Simulation summary

Task: estimate the PET-OMAD-S (machine-learned potential) result for the sodium aluminum selenide NaAlSe2 in #140.
Answer: volume 22.4 Å³ per atom
Measurements on NaAlSe2 (C2/c) find a volume of 24.88 Å³/atom (diffraction).

Task: estimate the DFT (r2SCAN) result for RbTaF6 in Fm-3m (-1% uniaxial strain along [001]).
Answer: volume 26.0 Å³ per atom